Calculated properties

Within DFT-PBEsol, ordered CdS0.5Se0.5 [P3m1, #156] is found to have a conduction-band effective mass of 0.07 mₑ.
Within DFT-PBE, Nb3AsP2 [Cm, #8] (Cm order with 42% unlike pairs) is found to have a mass per unit volume of 6.955 g/cm^3, an average nearest-neighbor distance of 2.551 Å, a lattice constant a of 12.02 Å, a cell length b of 3.400 Å, a unit cell dimension c of 10.12 Å and a cell angle beta (conventional cell) of 106.3 deg.
Cd4HfSnO8 [P2/m, #10] (+1% biaxial strain in the (010) plane, other dimensions held) was studied in DFT-PBE, where its theoretical direct band gap equals 0.774 eV.
Within vdW-DF, scheelite-type LuVO4 is found to have a theoretical direct band gap of 2.558 eV. When LuVO4 (I41/amd) is measured, the band gap is 3.79 eV (normal-incidence reflectance maximum).
RbLaTi2O6 [P4/mmm] was studied in SevenNet-l3i5 (machine-learned potential), where its frequency of the lowest Γ-point optical mode (negative values denote imaginary frequencies) equals -148.5 cm⁻¹.
Within GW (G₀W₀@PBE), YNbO4 [P-4m2] is found to have a theoretical direct band gap of 3.237 eV. When YNbO4 (C2/c) is measured, the optical gap is 4.1 eV (absorbance spectrum).
Within DFT-PBEsol, Ta2Nb2VN5 [Imm2, #44] (at 4 GPa) is found to have a lattice constant a of 3.037 Å, a cell length b of 4.292 Å, a unit cell dimension c of 15.42 Å, a mass per unit volume of 11.05 g/cm^3, an average nearest-neighbor distance of 2.116 Å and a shortest V nearest-neighbour distance of 2.010 Å.
Within r²SCAN+D3(BJ)-ATM, ordered Hf1.5Ti0.5N [Cc, #9] is found to have an electronic DOS in a window of about ±0.4 eV centered on the Fermi energy of 0.418 states/eV per atom.
Within rVV10, CuSb2GaS5 [P3m1, #156] is found to have an electronic DOS in a window of about ±0.2 eV centered on the Fermi energy of 0.173 states/eV per atom.
Au3AsS3 [R3c, #161] (on the lattice of Ag3AsS3) was studied in PBE0, where its theoretical direct band gap equals 2.963 eV.
HfSe2 [P2_1/c, #14] was studied in SevenNet-0 (machine-learned potential), where its average volume per atom equals 23.3 Å³ per atom.
ordered GaP0.5As0.5 [P3m1, #156] was studied in r²SCAN+D4 (remark: without LO-TO splitting), where its ω_max(Γ) equals 379 cm⁻¹.
TiPtPd2Si4 [Pm] was studied in DFT-PBEsol, where its formation energy equals -0.58 eV per atom.
Within HSE06@PBE, ordered Ge0.25Si0.75O2 [C2/m, #12] is found to have a theoretical electronic band gap of 5.92 eV.
SnPbBr4 [P2/m, #10] was studied in SCAN, where its m_h* (harmonic average over directions) equals 0.948 mₑ.
CdBiO2Cl [P21/m] (+0.5% uniaxial strain along [001]) was studied in PBE+D3(BJ), where its theoretical electronic band gap equals 2.96 eV.
Within TPSS, Ru3Al [Immm, #71] (remark: doubtful: it includes the strain energy of another functional's geometry) is found to have a formation energy of -0.14 eV per atom.
Within PBE+D3(BJ), 2H-WSe2 [P63/mmc] (+1.2% biaxial strain in the (0001) plane) is found to have a lattice constant a of 3.320 Å, a unit cell dimension c of 12.73 Å, a mass per unit volume of 9.340 g/cm^3, an average nearest-neighbor distance of 2.543 Å, a shortest W nearest-neighbour distance of 2.543 Å and a longest W bond length in the first coordination shell of 2.543 Å. As measured, unstrained WSe2 (P63/mmc) has a = 3.286 Å (synchrotron powder XRD) and a density of 9.32 g/cm³.
Within DFT-PBEsol, Be3MnAu3Hg [R3, #146] is found to have a theoretical electronic band gap of 0.00 eV.
Within LAK, SbNbAs2Cl2 [P-6m2, #187] is found to have an electronic DOS in a window of about ±0.2 eV centered on the Fermi energy of 0.484 states/eV per atom.
Within DFT-PBEsol, MgCd2Se3 [Imm2, #44] (remark: doubtful) is found to have a mean high-frequency relative permittivity of 6.487 and a static refractive index n(0) averaged over directions of 2.547.
Co2AgCu [P2/m] (+0.75% biaxial strain in the (001) plane) was studied in PET-OMat-S (machine-learned potential), where its strain energy per atom equals 1.458 meV per atom and its average in-plane stress (tensile positive) equals 2.362 GPa.
Within DFT-PBEsol, CaZrPd6B [P4mm, #99] (remark: doubtful) is found to have an electronic DOS in a window of about ±0.2 eV centered on the Fermi energy of 0.295 states/eV per atom.
SnRuSe4 [Cmmm, #65] was studied in MACE-MPA-0 (machine-learned potential), where its formation energy equals -0.09 eV per atom.
Within DFT-PBE, a two-dimensional crystal of Sb2SSeTe is found to have a frequency of the lowest Γ-point optical mode (negative values denote imaginary frequencies) of 41.29 cm⁻¹.
rutile-type SiO2 was studied in DFT-PBE, where its formation energy equals -2.60 eV per atom. Experiment gives it a formation enthalpy of -874.4 kJ/mol (stishovite, 298 K).
HfSn3O8 [I-42m] (at 5 GPa) was studied in DFT-r2SCAN, where its theoretical electronic band gap equals 2.66 eV.
alpha-cristobalite GeO2 (-0.8% biaxial strain in the (001) plane) was studied in DFT (LDA), where its theoretical electronic band gap equals 3.02 eV. As measured, unstrained GeO2 (rutile, P42/mnm) has a band gap of 4.68 eV.
CuH2AsO4 [Pna2_1, #33] (-0.5% uniaxial strain along [010]) was studied in DFT-PBE (remark: doubtful: the gap is so narrow that the bands may be inverted), where its m_h* (harmonic average over directions) equals 4.146 mₑ.
Within DFT-PBE, In [Im-3m] (+2% uniaxial strain along [111], other dimensions held) is found to have an average nearest-neighbor distance of 3.293 Å, a shortest In nearest-neighbour distance of 3.293 Å and a longest In bond length in the first coordination shell of 3.352 Å.
Within DFT (LDA), In4AlP4As [Imm2] is found to have an incompressibility of 72 GPa.
CrTiN2 [P4/mmm, #123] was studied in DFT-r2SCAN, where its average volume per atom equals 9.3 Å³ per atom.